First-principles data

According to r²SCAN+U, MgCoO2 (space group #15) has a computed direct band gap of 3.03 eV.

According to r²SCAN, Ag2MnWO6 (space group #225) has a computed direct band gap of 0.84 eV.

At the HSEsol level, La2SnSe3 (space group #115) shows a computed direct band gap of 0.48 eV, a crystal density of 6.69 g/cm^3 and a decomposition energy (negative if stable) of 102 meV atom⁻¹.

According to HSE06, LaMoN3 (space group Pbcm) has a computed direct band gap of 2.08 eV.

According to HSE06, KCuI4 (space group #63) has a computed direct band gap of 1.96 eV.

According to HSE06, MnCoB4 (space group Pmn21) has a computed direct band gap of 1.68 eV.

At the HSE06 level, NaLiGa2S4 (space group I-4) shows a computed direct band gap of 4.07 eV.

At the HSE06 level, Cs2TlYF6 (space group #225) shows a computed direct band gap of 6.41 eV, a crystal density of 4.83 g/cm^3 and a decomposition energy (negative if stable) of 11 meV atom⁻¹.

At the HSEsol level, CsPt2Se2 (space group R-3m) shows a computed direct band gap of 2.06 eV, a crystal density of 7.91 g/cm^3 and a decomposition energy (negative if stable) of 82 meV atom⁻¹.

According to r²SCAN+rVV10, Fe5AsS4 (space group #85) has a computed direct band gap of 0.57 eV.

According to r²SCAN+U, Na2CrF4 (space group #14) has a computed direct band gap of 2.58 eV.

According to HSE06, IrSi3As3 (space group #8) has a computed direct band gap of 2.04 eV. Measurements on IrSi3As3 (Cm) find a smallest direct gap of 1.55 eV (powder, diffuse reflectance).

At the r²SCAN0 level, PbCl2-type BaBrCl (space group Pnma) shows a computed direct band gap of 7.17 eV, a crystal density of 4.17 g/cm^3 and a decomposition energy (negative if stable) of 72 meV atom⁻¹. As measured, BaBrCl (Pnma) has a density of 4.5 g/cm³ (Eu-doped).

At the HSE06 level, Cs2AgGaF6 (space group #225) shows a computed direct band gap of 4.86 eV.

At the HSE06 level, BaScO2F (space group P4/mmm) shows a computed direct band gap of 5.25 eV.

According to r²SCAN, AlBO3 (space group #15) has a computed direct band gap of 7.72 eV.

According to PBE, tetragonal BaSnF4 has a computed direct band gap of 3.89 eV.

According to HSE06, Bi3Te3BrCl2 (space group P63cm) has a computed direct band gap of 1.79 eV.

According to HSE06, CsBaBr3 (space group Pnma) has a computed direct band gap of 5.60 eV.

According to HSE06, KSr2I4Br (space group #140) has a computed direct band gap of 4.60 eV.

According to PBE, CsAu (space group P63/mmc) has a computed direct band gap of 2.87 eV.

At the r²SCAN+rVV10 level, Ba2PBr (space group #227) shows a computed direct band gap of 1.27 eV.

At the r²SCAN+U level, Li2CrCl4 (space group #15) shows a computed direct band gap of 1.75 eV.

At the HSE06 level, PdCl2 (space group #12) shows a computed direct band gap of 2.76 eV.